DFT results

- cubic Ti3Zn in Pm-3m: r2SCAN density 5.408 g/cm³, mean distance to the closest neighbouring atom 2.831 angstrom, cell parameter a 4.004 angstrom, average bond length from Zn to its 12 closest atoms 2.831 angstrom
- orthorhombic BaLiCuO2 in Imma, 1 + 1 superlattice: r2SCAN electron effective mass m* 0.51 mₑ
- tetragonal Nd2InTl in P4/mmm: LDA magnetization M 1.86 μB/atom
- monoclinic CaCdP in C2/m: BLYP+D3(BJ) atomic volume 23.3 Å³ per atom
- monoclinic ordered InAs0.5P0.5 in Cm: r2SCAN atomic volume 27.1 Å³ per atom
- hexagonal Cr2CN in P-6m2, 1 + 1 superlattice: PET-OMat-S (machine-learned potential) atomic volume 8.3 Å³ per atom
- rhombohedral Ir3Rh3Sn2 in R-3m, 2 + 2 superlattice: r2SCAN density 15.17 g/cm³, mean distance to the closest neighbouring atom 2.767 angstrom, cell parameter a 5.581 angstrom, c 27.34 angstrom, average bond length from Rh to its 12 closest atoms 2.790 angstrom, average bond length from Ir to its 12 closest atoms 2.791 angstrom
- orthorhombic HfSnPb in Amm2, 1 + 1 superlattice: PET-MAD-S 1.6 (machine-learned potential) bulk modulus 79 GPa
- tetragonal Cr4Ga in I4/m: PBEsol formation energy from the elements -0.02 eV per atom
- ZrNi2Si2 in I4/mmm: optPBE-vdW atomic volume 14.0 Å³ per atom; vs expt.: volume 13.61 Å³/atom (diffraction)
- trigonal Ni2TeSe3S3 in P31m, 1 + 1 superlattice: PBEsol mean density of states in a window of roughly ±0.4 eV centred on EF 0.545 states/eV per atom, Voigt–Reuss–Hill shear modulus 23.90 GPa, Young's modulus E in the Hill approximation 63.96 GPa, maximum zone-centre vibrational frequency of the computational cell 281.5 cm^-1, Poisson's ratio (Hill) 0.338, longitudinal acoustic velocity (polycrystalline average) 4.074 km/s
- monoclinic Ca4AgAuO6 in C2/m, 1 + 1 superlattice: OFR2 mean density of states in a window of roughly ±0.4 eV centred on EF 0.136 states/eV per atom
- tetragonal MnCoFe2Al8 in P4/mmm, 1 + 1 superlattice: r2SCAN (remark: doubtful) formation energy from the elements -0.28 eV per atom
- chalcopyrite ZnSiP2 in I-42d: r2SCAN harmonic mean of the directional hole effective masses 0.296 mₑ; vs expt.: hole mass 0.4 m_e (300 K, Hall effect)
- MnCo2 in Fmmm: PET-OMat-S (machine-learned potential) atomic volume 11.3 Å³ per atom
- defect chalcopyrite HgGa2S4: PET-OMat-S (machine-learned potential) formation energy from the elements -0.55 eV per atom